Simulation summary

When positive charge carriers (holes) in BaMgBiF (#129) is calculated with r2SCAN with spin–orbit coupling (remark: The undoped crystal's own electrons and holes change the coefficient by 10 μV/K or more up to 10¹⁸ per cm³ at 900 K, and the second set's often at heavier doping and lower temperature too. Those values hang on the gap, and on giving electrons and holes the same relaxation time. r2SCAN usually makes a gap too narrow. HSE06 gives these bands a gap of 0.90 eV), the Seebeck coefficient α for a doping density of 1e+18/cm³ at room temperature is 458 uV/K, the Seebeck coefficient α for a doping density of 1e+19/cm³ at room temperature is 260 uV/K, the Seebeck coefficient α for a doping density of 1e+20/cm³ at room temperature is 79 uV/K and the Seebeck coefficient α for a doping density of 1e+21/cm³ at room temperature is 40 uV/K. When C15 TiCo2 (calculated at 600 K) is calculated with r²SCAN, the size of cubic forces relative to harmonic forces in per cent for classical thermal motion is 18, the percent of heat-carrying phonon scattering due to four-phonon processes is 14 and the percent of lattice heat conduction due to interband phonon tunneling is 7. We ran r²SCAN on O3-type NaCrS2 (R-3m) and found that its magnetization M is 0.75 μB per atom. We ran r2SCAN+rVV10 on Ba2Cu2ThSe5 (#12) and found that its Cu–Se nearest-neighbor distance is 2.43 Å, its Th–Se nearest-neighbor distance is 2.88 Å and its Ba–Se nearest-neighbor distance is 3.18 Å. When CsRe(H3PO4)(HPO4)2 (#2) is calculated with r²SCAN, the √⟨u_a²⟩ of H at 298 K is 0.185 Å, the b-axis RMS displacement of H at 298 K is 0.197 Å, the √⟨u_c²⟩ of H at 298 K is 0.172 Å, the √⟨u_a²⟩ of P at 298 K is 0.121 Å, the b-axis RMS displacement of P at 298 K is 0.131 Å and the √⟨u_c²⟩ of P at 298 K is 0.113 Å. Measurements on LiGeNbO5 (Pnma) find a volume of 12.18 Å³/atom (diffraction). We ran r²SCAN on LiGeNbO5 (#62) and found that its average volume per atom is 12.3 Å^3/atom. When α-strontium pyrovanadate is calculated with r²SCAN, the √⟨u_a²⟩ of Sr at 298 K is 0.102 Å, the b-axis RMS displacement of Sr at 298 K is 0.111 Å, the √⟨u_c²⟩ of Sr at 298 K is 0.096 Å, the √⟨u_a²⟩ of V at 298 K is 0.087 Å, the b-axis RMS displacement of V at 298 K is 0.087 Å and the √⟨u_c²⟩ of V at 298 K is 0.084 Å. We ran r²SCAN on thiospinel CuV2S4 and found that its heat of formation is -1.00 eV atom⁻¹.